GGA-PBEsol run on BAlPSb (R3m), at 4 GPa finished: N(E) within ~0.2 eV of EF = 0.310 states/eV per atom, Fermi velocity averaged over the Fermi surface = 9.410 10⁵ m/s
GGA-PBE run on delafossite CuYO₂ (R-3m) finished: frequency of the lowest Γ-point optical mode (negative values denote imaginary frequencies) = 120.9 cm⁻¹
PBE+D3(BJ) run on Ga₄As₃P (P-43m) finished: atomic volume = 22.4 Å³/atom
GGA-PBE run on Ga₂Sc₃N₅ (R-3m) finished: hole eff. mass (directional harmonic avg.) = 0.638 mₑ
GGA-PBEsol run on AlScInN₃ (P3m1) finished: conduction-band effective mass = 0.25 mₑ
GGA-PBEsol run on Hf₂S (P6₃/mmc), -2.4% biaxial strain in the (0001) plane finished: computed band-gap energy = 0.00 eV
rev-vdW-DF2 run on SnO (Cmc2₁) finished: atomic volume = 17.9 Å³/atom; vs experiment: volume = 19.88 Å³/atom (diffraction)
GGA-PBE run on VLi₈O₆ (R-3), +2.25% biaxial strain in the (0001) plane finished: largest local spin magnetic moment μ_spin = 1.072 μB
PBE0 run on Sn₃GeTe₄ (R3m) finished: computed Eg^dir = 0.935 eV
EAM (force field) run on FeNi₃ (I4/mmm) finished: energy difference ΔE with respect to the P2/m phase = -8.86 meV/atom
LDA run on WNbO₄ (Cmmm), -2.4% biaxial strain in the (100) plane, other dimensions held finished: average nearest-neighbor distance = 1.944 Å, shortest W–neighbor distance in the first coordination shell = 1.937 Å, distance from tungsten to the furthest atom in its first coordination sphere = 1.987 Å
PET-OMat-S (machine-learned potential) run on Mg₃PCl₃ (Pm-3m) finished: formation energy per atom = -1.49 eV/atom
PBE0@PBE run on ZnHgS₂ (P3m1), -0.8% biaxial strain in the (0001) plane finished: computed Eg^dir = 1.920 eV
GW (G₀W₀@PBE) run on ReO3-type WO₃, -3% uniaxial strain along [110] finished: computed band-gap energy = 0.97 eV; vs experiment: unstrained WO3 (P21/c): band gap = 2.8 eV (approximate)
GGA-PBEsol run on PbMgSeTe (P3m1) finished: conduction-band effective mass = 0.40 mₑ
r2SCAN+D4 run on tetragonal LaC2 (I4/mmm) finished: N(E) within ~0.2 eV of EF = 0.325 states/eV per atom, Fermi velocity averaged over the Fermi surface = 7.583 10⁵ m/s